First-principles data

At the r²SCAN+U+rVV10 level, KNiCl$_3$ (potassium nickel trichloride) (#167) shows an atomic volume of 22 Å3/atom. Experimentally, KNiCl3 (P63cm) has a volume of 23.80 Å³/atom (diffraction).